First-principles data

Task: estimate the DFT-HSE06 result for K2CaCl4 (space group No. 12) (remark: without LO-TO splitting).
Answer: top zone-centre optical mode 247 cm^-1

Q: What does PET-OMat-S+D3(BJ) (machine-learned potential) give for SrCdSSe (space group No. 160)?
A: The frequency of the lowest Γ-point optical mode (negative values denote imaginary frequencies) is 80.78 cm^-1.

Q: What does DFT (LDA) give for LaNiSiN (space group No. 129)?
A: The ΔHf is -1.29 eV atom⁻¹.

Q: What does DFT-r2SCAN give for LaSi5 (space group No. 71)?
A: The ΔHf is -0.13 eV atom⁻¹.

Task: estimate the DFT-PBEsol result for Y3Sb2Se (space group P-3m1).
Answer: second-order elastic constant C33 106.2 GPa, second-order elastic constant C44 62.03 GPa, direction-averaged Drude plasma frequency 3.576 eV, in-plane Drude plasma frequency 3.869 eV, intraband plasma energy for polarisation parallel to the c axis 2.902 eV and product of resistivity and electron mean free path, averaged over directions 26.55 10⁻¹⁶ Ω m²

Task: estimate the DFT-r2SCAN result for LiRh2Si (space group No. 225) (remark: without LO-TO splitting).
Answer: top zone-centre optical mode 494 cm^-1

Task: estimate the DFT-PBEsol result for Na5H4F (space group No. 166).
Answer: harmonic mean of the directional hole effective masses 2.114 m_0, G_VRH 22.06 GPa, Hill Young's modulus EH 52.30 GPa, second-order elastic constant C11 58.16 GPa and second-order elastic constant C12 12.77 GPa

Task: estimate the PET-OMat-S (machine-learned potential) result for Cd2Ag3 (space group Immm) (-1.5% uniaxial strain along [001]).
Answer: frequency of the lowest Γ-point optical mode (negative values denote imaginary frequencies) 44.73 cm^-1

Task: estimate the PBEsol+D3 result for Sr2CaO2ClBr (space group I4mm).
Answer: conduction-band effective mass 0.34 m_0

Task: estimate the optB88-vdW result for Ag2LaInSi (space group No. 107).
Answer: ΔHf -0.36 eV atom⁻¹

In the lab, unstrained CuAlS2 (I-42d) shows a volume of 18.57 Å³/atom (diffraction).
Task: estimate the HISS result for chalcopyrite CuAlS2 (space group I-42d) (-3% biaxial strain in the (110) plane).
Answer: volume per atom 17.9 Å3/atom

Task: estimate the DFT-PBEsol result for Cd4Cu (space group No. 139) (keeping the Au4Cu lattice).
Answer: calculated bandgap 0.00 eV